Computed values

rSCAN run on NiRu3Al3 in Cm, at the lattice parameters of NiCu3Al3 finished: density of states within about 0.2 eV of the Fermi energy = 0.641 states/eV per atom
PBE+D3(BJ) run on InGaZnO4 in R3m, -1.5% biaxial strain in the (0001) plane finished: effective mass of electrons = 0.18 m_e [observed: unstrained InGaZnO4 (amorphous): electron mass = 0.34 m_e]
LDA (VWN) run on PtFe in P4/mmm, at the lattice parameters of MnFe finished: density of states within about 0.2 eV of the Fermi energy = 1.190 states/eV per atom, mean magnitude of the group velocity on the Fermi surface = 5.148 10⁵ m/s, maximum site-projected spin moment = 0.000 μ_B [observed: unstrained PtFe (chemically ordered): ordered moment = 2.8 μB (for Fe, neutron diffraction)]
GGA-PBEsol run on MnFe2Pt3Ni6 in Pmm2, +3.6% biaxial strain parallel to (100) finished: maximum first-shell bond length around iron = 2.667 angstrom, out-of-plane strain ε_⊥ for the (100) orientation = -4.289 %
GGA-PBEsol run on TiTaRu2 in P4/mmm, [100]–[001] shear strain: +1.5% finished: density of states within about 0.2 eV of the Fermi energy = 0.775 states/eV per atom, mean magnitude of the group velocity on the Fermi surface = 3.293 10⁵ m/s, energy difference ΔE with respect to the unstrained lattice = 0.978 meV/atom, shear stress σ_s = 1.426 GPa
GGA-PBEsol run on GeSiO4 in I-4, uniaxial strain ε = -2% along [100] (remark: doubtful) finished: hole eff. mass (directional harmonic avg.) = 6.404 m_e
GGA-PBE run on CdZn4S5 in P3m1, +2% biaxial strain parallel to (0001) finished: calculated smallest direct gap = 1.532 eV [observed: CdZn4S5 (alloy, F-43m): band gap = 3.25 eV (film, 190 nm, optical absorption)]
LDA run on PbSnSSe in Pmm2 (remark: doubtful) finished: average volume per atom = 25.1 Å3/atom
GGA-PBEsol run on Al2AsPO8 in I-4, +2.4% biaxial strain in the (001) plane finished: lattice parameter a = 7.357 angstrom, cell parameter along the c axis = 14.79 angstrom, mass density = 2.389 g/cc, average nearest-neighbor distance = 1.636 angstrom, smallest first-neighbour distance of phosphorus = 1.534 angstrom, maximum first-shell bond length around phosphorus = 1.535 angstrom
GGA-PBE run on Ag4VO4 in I-4 (remark: doubtful) finished: density of states within about 0.2 eV of the Fermi energy = 0.196 states/eV per atom
r²SCAN run on MgZnO2 in R3m, 2 GPa finished: hole eff. mass (directional harmonic avg.) = 0.917 m_e
HSE06@PBE run on Cd2SSe in P-4m2, +1.5% biaxial strain in the (110) plane finished: calculated energy band gap = 1.42 eV
HSE06@PBE run on InGaO3 in Cm, under uniaxial strain of +1.6% in the [001] direction, other dimensions fixed finished: calculated energy band gap = 2.61 eV [observed: unstrained InGaO3 (β-Ga2O3 type, C2/m): band gap = 3.3 eV (approximate)]
PET-MAD-S 1.6+D3(BJ) (machine-learned potential) run on CdAs2O6 in P-31m, -0.75% biaxial strain parallel to (0001) finished: energy difference ΔE with respect to the unstrained lattice = 1.696 meV/atom, mean biaxial stress (tension positive) = -3.347 GPa
GGA-PBEsol run on SnSi2O6 in C222 finished: mass density = 3.081 g/cc, average nearest-neighbor distance = 1.653 angstrom, lattice parameter a = 5.217 angstrom, b-axis length = 9.535 angstrom, cell parameter along the c axis = 5.869 angstrom, ⟨d⟩ from the Sn site to its 4 NNs = 1.929 angstrom
GGA-PBEsol run on HfZr2VS8 in Amm2 finished: spin polarization near the Fermi level = 89.58 %, maximum site-projected spin moment = 1.189 μ_B
LDA run on chalcopyrite AgInSe2 in I-42d, +1% biaxial strain parallel to (001) (remark: without LO-TO splitting) finished: highest Γ-point phonon frequency = 211 cm^-1 [observed: unstrained AgInSe2 (I-42d): highest zone-centre phonon = 219 cm⁻¹ (single crystal, polarised far-infrared reflectivity at room temperature)]
PET-OMat-S (machine-learned potential) run on ZnHgSTe in P3m1 finished: C44 = 13.55 GPa, Poisson's ratio (Voigt–Reuss–Hill average) = 0.331, polycrystalline longitudinal elastic wave velocity v_l = 3.286 km/s, S-wave velocity of the polycrystalline material = 1.651 km/s, Debye temperature from elastic constants = 181.1 K
GGA-PBE run on LaAg2Al3 in P6/mmm (remark: without LO-TO splitting) finished: highest Γ-point phonon frequency = 368 cm^-1
GGA-PBE run on L10 FeNi in P4/mmm finished: Drude plasma frequency for light polarized along c = 6.162 eV, ρ × λ (directional average) = 7.227 10⁻¹⁶ Ω m², bulk resistivity × MFP, basal plane = 6.861 10⁻¹⁶ Ω m², c-axis resistivity scaling figure of merit (ρ_0λ) = 8.090 10⁻¹⁶ Ω m²
HSE run on GeSe, sheet finished: calculated energy band gap = 1.25 eV
GGA-PBEsol run on Fe3Co4Ni2Sn3 in P-3m1 finished: calculated energy band gap = 0.00 eV
GGA-PBEsol run on TiOHCl in Pmm2 finished: magnetic moment = 0.26 μB/atom
GGA-PBE run on OsPAs in Pmn2_1 (remark: without LO-TO splitting) finished: highest Γ-point phonon frequency = 465 cm^-1